| Compound | Space group | Method | Remark | V/N [Å3/atom] | experiment |
|---|---|---|---|---|---|
| ordered Hf0.6Zr0.4S1.8Te0.2 | Cm, #8 | r2SCAN+D3(BJ) | - | 23.7 | - |
| MgCd5Te6 | Cm | DFT-r2SCAN | - | 35.0 | - |
| Ba6SrCa5Mg4 | C2/m | DFT-PBEsol | - | 42.7 | - |
| Ir3RuO8 | R-3, #148 | DFT-PBEsol | - | 9.5 | - |
| Sc3Zn4Sn2 | P-62m, #189 | DFT-HSE06 | - | 19.3 | - |
| La2IrRu2Ni | C2/m, #12 | DFT-r2SCAN | - | 18.3 | - |
| Ag5Sn | Cmmm | DFT-r2SCAN | - | 18.3 | - |
| PdAl4Si | I41/amd, #141 | PET-MAD-S 1.6 (machine-learned potential) | - | 17.4 | - |
| CaMgAl | P-62m, #189 | DFT-r2SCAN | - | 25.7 | - |
| CdGeAsP | P1 | PET-OMAD-S (machine-learned potential) | - | 24.2 | - |
| Cu5AgO2 | Cm | MACE-MPA-0 (machine-learned potential) | - | 12.4 | - |
| PbCd3Se2S2 | Pmm2, #25 | DFT-PBEsol | - | 28.8 | - |
| Ta4Mo2Zn3Ga | Amm2, #38 | PET-OMAD-S (machine-learned potential) | - | 15.4 | - |
| Sc2NbVO8 | Amm2, #38 | DFT-HSE06 | - | 13.7 | - |
| VRu2Ni | P4/mmm, #123 | DFT-r2SCAN | - | 12.6 | - |
| ScPtAg | P21/m | PET-MAD-S 1.6 (machine-learned potential) | doubtful: it relaxed to a cell whose proportions differ from the given one's by over 8% | 17.7 | - |
| RuCuZn2 | R-3m, #166 | SevenNet-l3i5 (machine-learned potential) | - | 13.8 | - |
| RbK5P2 | P3m1 | r2SCAN+D3(BJ)-ATM | - | 34.9 | - |
| CaPbO3 | Pnma | DFT-r2SCAN | - | 13.7 | - |
| Mg2B | P-3m1, #164 | PET-MAD-S 1.6 (machine-learned potential) | - | 15.8 | - |
| Tl2MnSnCl6 | R-3, #148 | DFT-r2SCAN | not the ground state | 28.5 | - |
| Nb2Ru3Al | P4/mmm, #123 | r2SCAN+D3(BJ)+SOC | - | 14.8 | - |
| ordered Li3AcAs0.5P1.5 | Cm, #8 | DFT-r2SCAN | - | 19.5 | - |
| Ba3As2Bi | P-62m, #189 | DFT-r2SCAN | - | 39.6 | - |
| In | P4132, #213 | DFT-PBEsol | - | 26.1 | In (I4/mmm): volume = 25.49 Å³/atom (diffraction) |
| Mn2Cr3AlSe8 | R-3m, #166 | DFT-HSE06 | - | 21.8 | - |
| CaMgLa4Se3S3 | P2/m, #10 | DFT-PBEsol | - | 24.6 | - |
| CdIn8 | I4/mmm, #139 | SevenNet-0 (machine-learned potential) | - | 27.3 | - |
| Zr8CuNiGa2 | P422, #89 | DFT (LDA) | - | 18.4 | - |
| Hf2FeCu | P4/mmm, #123 | DFT-PBEsol | - | 15.6 | - |
| RhPd4 | C2/m, #12 | SevenNet-0 (machine-learned potential) | - | 15.2 | - |
| KAlSe2 | C2/c, #15 | DFT-r2SCAN | - | 30.1 | - |